| compound | space group | functional | result | lab value |
|---|---|---|---|---|
| BaPbLaFeO6 | P1 | HSE06 | calculated bandgap 2.5 eV | - |
| F8Mn3 | #2 | r2SCAN+U | average volume per atom 13 Å3/atom | - |
| CrI6V | #43 | r2SCAN+rVV10 | density 5.21 g/cm3; cohesive energy (E_coh) 2.85 eV/atom | - |
| F10Fr2Rb2V3 | #12 | r2SCAN+U | average volume per atom 18 Å3/atom | - |
| LaBS3 | Pna21 | PBE | net spin moment 0.0 μ_B/atom | - |
| Ni-diopside (CaNiO6Si2) | - | r2SCAN | density 3.82 g/cm3; energy above the convex hull of competing phases -10 meV atom⁻¹; cohesive energy (E_coh) 6.10 eV/atom | - |
| Sc2Co4NiZn3 | R-3m | r2SCAN | net spin moment 0.0 μ_B/atom | - |
| La2Si2Te | #166 | r2SCAN | calculated bandgap 0.0 eV | - |
| cesium tetrachlorocadmate | #63 | PBE | net spin moment 0.0 μ_B/atom | - |
| I2NbSe2 | #12 | r2SCAN+rVV10 | heat of formation -0.7 eV/atom | - |
| fluorite-type manganese(II) fluoride | - | r2SCAN | net spin moment 0.0 μ_B/atom | - |
| beta-Co2As2O7 | C2/m | r2SCAN | net spin moment 0.0 μ_B/atom | - |
| GeMnOsV | #216 | r2SCAN | compression modulus 189 GPa | - |
| Ho5IO12Sr | #1 | PBE | average volume per atom 14 Å3/atom | - |
| Al4SrTe7 | #31 | r2SCAN+rVV10 | average volume per atom 34 Å3/atom | - |
| Lu3TaO7 | Pnma | r2SCANh | net spin moment 0.0 μ_B/atom | - |
| rock-salt SnSe | Fm-3m | optB86b-vdW | heat of formation -0.5 eV/atom | SnSe (Pnma): formation enthalpy = -91 kJ/mol, or -0.47 eV/atom (298 K, thermochemical tables) |
| pseudocubic cadmium indium selenide | - | HSE06 | calculated lowest direct bandgap 1.78 eV | smallest direct gap = 1.72 eV (photocurrent spectral response in a photoelectrochemical cell) |
| Al2Cu2S3Se | #5 | r2SCAN+rVV10 | density 3.91 g/cm3; energy above the convex hull of competing phases 5 meV atom⁻¹; cohesive energy (E_coh) 4.36 eV/atom | - |
| Sr3La2W2O12 | R-3 | r2SCAN+rVV10 | average volume per atom 14 Å3/atom | - |
| wurtsalt N2ZnZr | #156 | r2SCAN | density 6.23 g/cm3; energy above the convex hull of competing phases -57 meV atom⁻¹ | - |
| NiSO4·H2O | #15 | a test of r2SCAN+U's magnetic order (no splitting calculated) | HSE06-calculated average altermagnetic (AM) splitting of opposite-spin bands 0.000 eV | - |
| AlMo4S8 | #216 | r2SCAN | density 4.73 g/cm3; energy above the convex hull of competing phases -26 meV atom⁻¹; cohesive energy (E_coh) 4.83 eV/atom | - |
| Cu3F4H2O2 | #14 | r2SCAN | net spin moment 0.0 μ_B/atom | - |